SCAN gives zinc-blende gallium phosphide (F$\bar{4}$3m) a theoretical bandgap energy of 1.89 eV. Measurements on it find a band gap of 2.27 eV (zincblende, 300 K, indirect).

PBE0@PBE predicts that Ge$_{3}$SeTe$_{2}$ (P$\bar{3}$m1) has a theoretical bandgap energy of 1.03 eV.

CHGNet 0.3.0+D3(BJ) (machine-learned potential) predicts that t-hafnium oxide (-1% biaxial strain parallel to (110)) has an atomic volume of 11.0 Å³/atom. Measurements on unstrained HfO2 (P21/c) find a volume of 11.53 Å³/atom (diffraction).

SevenNet-0 (machine-learned potential) predicts that laffittite (AgAsHgS$_{3}$) (-0.8% biaxial strain parallel to (010)) has an atomic volume of 23.8 Å³/atom. In the lab, unstrained AgAsHgS3 (Cc) shows a volume of 21.86 Å³/atom (diffraction).

GGA-PBEsol predicts that AgAlLi$_{2}$ (Fm$\bar{3}$m) has an elastic modulus C$_{44}$ of 54.32 GPa and a Poisson's ratio (Voigt–Reuss–Hill average) of 0.316.

GFN1-xTB (tight binding) predicts that N$_{5}$NbTi$_{4}$ (C2/m) has a lowest optical-branch frequency at the BZ center (negative for an imaginary mode) of 117.8 cm-1.

PBE+D3(BJ) gives boron phosphide (R$\bar{3}$m) a CBM effective mass of 0.35 m₀. In experiments on BP (zincblende, F-43m), the electron mass is 0.67 m_e (300 K).

HSE06@PBE predicts that BrKO$_{3}$ (R3m) (-3% biaxial strain parallel to (0001)) has a theoretical minimum direct band gap of 5.222 eV.

r²SCAN gives HgZn3S4 (P3m1) (+1.5% biaxial strain in the (0001) plane, other dimensions held) a CBM effective mass of 0.14 m₀.

WC predicts that scandium tantalate (P$\bar{4}$m2) (remark: doubtful: it includes the strain energy of another functional's geometry) has a formation energy from the elements of -3.36 eV atom⁻¹.

GW (G0W0 from PBEsol) gives wurtzite aluminum nitride (P6$_{3}$mc) (P = 3 GPa) a theoretical bandgap energy of 5.74 eV. In experiments on AlN (adamantine, P63mc) at ambient pressure, the band gap is 6.2 eV (300 K).

DFT-LDA predicts that SbP5As6 (Cm) has a DOS near E$_{F}$ (about ±0.4 eV) of 0.145 states/eV per atom.

r²SCAN predicts that Hg$_{3}$Se$_{2}$Te (P$\bar{3}$m1) (remark: doubtful) has a DOS near E$_{F}$ (about ±0.2 eV) of 0.449 states/eV per atom.

PET-OMat-S+D3(BJ) (machine-learned potential) predicts that 2H-zinc sulfide (uniaxial ε_[0001] = +2.25%, ε$_{⊥}$ = 0) (remark: without LO-TO splitting) has a highest Γ-point phonon frequency of 321 cm-1. Experiment gives unstrained ZnS (F-43m) a highest zone-centre phonon of 277 cm⁻¹ (Raman scattering at room temperature).

GGA-PBE predicts that sodium silicide (C2/c) (+2.4% biaxial strain parallel to (001)) has a theoretical bandgap energy of 1.15 eV.

HSE06@PBE predicts that ordered Hf$_{0.25}$Zr$_{0.75}$S$_{2}$ (I$\bar{4}$2m) has a theoretical bandgap energy of 1.97 eV.